{"compound": "B4C", "space_group": "Cm, No. 8", "lab value": "B4C (R-3m): formation enthalpy = -71.1 kJ/mol, or -0.147 eV/atom (298.15 K)", "method": "rVV10", "formation energy [eV/atom]": -0.11}
{"compound": "Ni3Ti-type Pd3Zr", "lab value": "formation enthalpy = -338 kJ/mol", "method": "r2SCAN meta-GGA", "formation energy [eV/atom]": -0.84}
{"compound": "Si3U", "space_group": "Pm-3m, No. 221", "lab value": "a = 4.04 Å (Cu3Au type)", "method": "r²SCANh", "lattice constant a [Å]": 4.025}
{"compound": "FeAl2O4", "space_group": "Fd-3m", "method": "r²SCANh", "theoretical least direct gap [eV]": 2.51}